## Ta$_2$Nb$_2$V$_3$N$_7$ (No. 12), -1.2% biaxial strain in the (001) plane
GGA-PBEsol results
volume: 10 Å³/atom

## RbKBrI (No. 123), +3.6% biaxial strain in the (001) plane
PET-OMAD-S (machine-learned potential) results
volume: 45 Å³/atom

## Cs2VPbBr6 (Fm-3m)
GGA-PBE results
remark: doubtful: it includes the strain energy of another functional's geometry
formation energy: -1.3 eV atom⁻¹

## rock-salt LiCl (Fm-3m), +0.8% biaxial strain in the (110) plane
PET-OMAD-S (machine-learned potential) results
volume: 16 Å³/atom
measured: unstrained LiCl (Fm-3m): volume = 17.00 Å³/atom (diffraction)

## ordered WSe$_{0.25}$Te$_{1.75}$ (No. 156)
GGA-PBE results
calculated direct band gap: 0.660 eV

## ordered Ga$_{0.75}$Al$_{0.25}$As (No. 8), +4.5% uniaxial strain along [001]
GGA-PBEsol results
maximum first-shell Ga–neighbour separation r$_{max}$: 2.509 angstrom
average transverse strain: -1.218 %

## ordered Ge$_{0.25}$Si$_{0.75}$ (No. 160)
GGA-PBEsol results
a: 3.880 angstrom
unit-cell parameter c: 38.01 angstrom
calculated density: 3.155 g/cc
mean distance to the closest neighbouring atom: 2.366 angstrom

## CdCoBr$_4$, 2D sheet
r²SCAN results
highest spin moment of any atom: 2.610 μB

## MnMoGe$_2$ (No. 4), -1% biaxial strain in the (001) plane
MACE-MPA-0 (machine-learned potential) results
E(ε) − E(0): 2.291 meV/atom
average of the two in-plane principal stresses (tension taken as positive): -2.503 GPa

## RbNaO$_8$I$_2$ (No. 160)
PBE+D3(BJ) results
formation energy: -0.6 eV atom⁻¹

## Sb$_2$AlNP$_2$ (No. 156)
GGA-PBEsol results
calculated density: 4.584 g/cc
mean distance to the closest neighbouring atom: 2.340 angstrom
a: 3.773 angstrom
unit-cell parameter c: 10.18 angstrom
average distance from the Sb site to the atoms in its nearest-neighbour shell: 2.375 angstrom

## lanthanum yttrium oxide (No. 156)
SevenNet-0+D3(BJ) (machine-learned potential) results
formation energy: -3.6 eV atom⁻¹

## PtPdBr$_8$ (No. 44)
PET-MAD-S 1.6 (machine-learned potential) results
B$_0$: 27 GPa

## Pb2ScSbO6 (Amm2)
RPBE results
CBM effective mass: 0.51 m_e

## SnTi$_2$O$_6$ (No. 5), +1.5% biaxial strain in the (001) plane
B3LYP+D3(BJ)-ATM results
calculated energy gap: 5.5 eV

## NbAu2 (P6/mmm), at 3 GPa
MACE-MPA-0 (machine-learned potential) results
Hill-averaged shear modulus G$_H$: 67.50 GPa
Young's modulus (Voigt–Reuss–Hill average): 183.7 GPa
elastic constant C$_{11}$: 334.1 GPa
elastic constant C$_{12}$: 191.2 GPa
elastic constant C$_{13}$: 126.5 GPa
elastic constant C$_{33}$: 416.8 GPa

## Ti$_6$ZnSb (No. 187), at 7.5 GPa
MACE-MPA-0 (machine-learned potential) results
volume: 16 Å³/atom

## MgPb3Se2Te2 (P3m1)
PBE+D3 results
remark: doubtful: it includes the strain energy of another functional's geometry
formation energy: -0.5 eV atom⁻¹

## In$_2$AlAs$_3$ (No. 21)
PET-OMAD-S+D3(BJ) (machine-learned potential) results
B$_0$: 63 GPa

## Pb$_2$Hg$_3$S$_5$ (No. 119), -1% biaxial strain in the (001) plane
GGA-PBEsol results
E(ε) − E(0): 0.524 meV/atom
average of the two in-plane principal stresses (tension taken as positive): -0.282 GPa

## Ag$_3$NbS$_4$ (No. 215)
MACE-MPA-0 (machine-learned potential) results
remark: without LO-TO splitting
top zone-centre optical mode: 374 cm^-1

## ordered Ga$_{0.5}$Al$_{0.5}$As (No. 156), -1% biaxial strain in the (0001) plane
AM05 results
min. optical phonon freq. at Γ (imag. as negative): 62.98 cm^-1

## SnSSe (No. 186)
PBE0@PBE results
calculated energy gap: 2.0 eV
measured: SnSSe (alloy, P-3m1): band gap = 1.59 eV (nanostructure, diffuse reflectance)

## IrCuAl4 (Cmmm)
GGA-PBE results
electronic density of states near the Fermi level (within about 0.2 eV): 0.379 states/eV per atom